Calculated properties

1. Hf3NbO8 [P-4m2], +2% biaxial strain in the (001) plane, other dimensions held: GGA-PBE average in-plane normal stress (+ tensile, − compressive) 10.82 GPa
2. Pb3HfSn2S9 [Cmmm]: revTPSS (remark: doubtful) near-Fermi-level density of states (DOS, window half-width ≈ 0.4 eV) 0.233 states/eV per atom
3. wurtzite gallium nitride, sheared by +3% between the [1-100] and [0001] axes: GFN1-xTB (tight binding) (remark: without LO-TO splitting) highest-frequency Γ mode without LO–TO splitting 461 1/cm; vs measured: unstrained GaN (P63mc): highest zone-centre phonon 692 cm⁻¹ (300 K, inelastic x-ray scattering)
4. As3SbSeTe5 [Cm]: GGA-PBE volume per atom 30.6 Å³ per atom
5. CaSn3Se2S2 [P4/mmm], (001)-plane biaxial strain: -2%: PET-OMAD-S (machine-learned potential) volume per atom 23.9 Å³ per atom
6. Y2OTe2 [P-6m2]: r²SCAN calculated direct gap E_g,dir 1.306 eV
7. GePbCSn [P-4m2], (001)-plane biaxial strain: -0.8%: GGA-PBE (remark: doubtful) near-Fermi-level density of states (DOS, window half-width ≈ 0.2 eV) 0.205 states/eV per atom, total energy per atom referenced to zero strain 0.676 meV atom⁻¹
8. TiTaN2 [P3m1]: GGA-PBEsol near-Fermi-level density of states (DOS, window half-width ≈ 0.2 eV) 0.703 states/eV per atom, average Fermi velocity 2.791 10⁵ m/s
9. BaPbTi2O6 [Amm2], +1.5% biaxial strain in (001), no Poisson relaxation: GGA-PBEsol electron effective mass m* 0.83 m_0
10. geikielite (magnesium titanate), at 6 gigapascals: PBE0 calculated electronic band gap 6.06 eV; vs measured: MgTiO3 (geikielite, R-3) at ambient pressure: band gap 3.7 eV
11. Pd2Ni2GeSi3 [Pm]: LDA ΔH_f -0.52 eV/atom
12. NaI [Fm-3m], -1% biaxial strain in the (111) plane: TPSS electron effective mass m* 0.28 m_0
13. TaSiC2 [R3m]: GGA-PBEsol c13 109.2 GPa, c33 400.4 GPa, c44 50.02 GPa, isotropic Poisson ratio (VRH) 0.307, polycrystalline longitudinal sound velocity 6.467 km/s, polycrystalline transverse sound velocity 3.414 km/s
14. yttrium orthoaluminate (YAlO3) [Cm]: MACE-MPA-0 (machine-learned potential) (remark: without LO-TO splitting) highest-frequency Γ mode without LO–TO splitting 724 1/cm
15. HScO2 [Pa-3]: GGA-PBEsol volume per atom 8.7 Å³ per atom
16. HfZr2TiO8 [I-4]: GGA-PBE (remark: doubtful) electron effective mass m* 2.79 m_0
17. titanium dioxide (anatase): GGA-PBE volume per atom 11.7 Å³ per atom; vs measured: volume 11.36 Å³/atom (diffraction)
18. ZrSiN2O [Cc], in the TiSiN2O lattice: GGA-PBE average nearest-neighbor distance 1.715 Å, average Zr-site bond length (4 nearest neighbors) 2.058 Å
19. BaCaF4 [R-3m]: PET-MAD-S 1.6 (machine-learned potential) ΔH_f -4.19 eV/atom
20. cobalt (Co) [Fm-3m]: GGA-PBEsol near-Fermi-level density of states (DOS, window half-width ≈ 0.2 eV) 1.119 states/eV per atom, average Fermi velocity 3.872 10⁵ m/s, degree of spin polarisation around E_F -73.21 %, largest local spin magnetic moment μ_spin 1.731 Bohr magnetons; vs measured: Co (cubic close-packed (fcc), nanocrystalline, Fm-3m): ordered moment 1.8 μB (film, 21.6 nm, for Co, 300 K, SQUID magnetometry)
21. In2Ga2As3Sb [R3m], -1.5% uniaxial strain along [0001]: GGA-PBEsol calculated electronic band gap 0.00 eV
22. LaLuO3 [P21/m]: GGA-PBE electron effective mass m* 1.50 m_0
23. cesium manganese iodide (CsMnI3) [P6_3/mmc], (0001)-plane biaxial strain: +2%: HSE calculated direct gap E_g,dir 3.973 eV, largest local spin magnetic moment μ_spin 4.520 Bohr magnetons; vs measured: unstrained CsMnI3 (P63/mmc): ordered moment 3.7 μB (powder, for Mn, neutron diffraction)
24. Ni5S8 [C2/m], (001)-plane biaxial strain: +2%: GGA-PBE lattice parameter a 10.33 Å, lattice parameter b 6.915 Å, unit cell dimension c 7.637 Å, volumetric mass density 4.402 g/cm^3, average nearest-neighbor distance 2.271 Å, shortest bond length from Ni to its first coordination sphere 2.214 Å
25. Te2Se7 [P1]: HSE06@PBE calculated electronic band gap 0.69 eV
26. K4PCl [R-3m]: LDA (remark: doubtful: it relaxed to a cell whose proportions differ from the given one's by over 8%) bulk modulus B 16 GPa
27. Cd2SeTe [P-4m2]: Stillinger-Weber (force field) c44 28.75 GPa
28. GeSi2 [P-3m1]: PBE0 calculated direct gap E_g,dir 2.642 eV
29. KLiBi2O6 [R32], -1% [1-100] uniaxial strain: HSE06@PBE calculated direct gap E_g,dir 0.892 eV
30. In2Ga4Se3S3, sheet, +3% uniaxial strain along the shortest lattice vector: GGA-PBE direction-averaged hole mass m_h (harmonic mean) 3.285 m_0
31. AuCl [P42/ncm]: vdW-DF-C09 volume per atom 23.5 Å³ per atom
32. CuPt-ordered InGaAs2: HSE calculated electronic band gap 0.50 eV; vs measured: Ga0.5In0.5As (alloy, F-43m): band gap 0.72 eV (polycrystal, 300 K, direct, n = 5e16 to 2.5e18 cm-3, photoconductivity)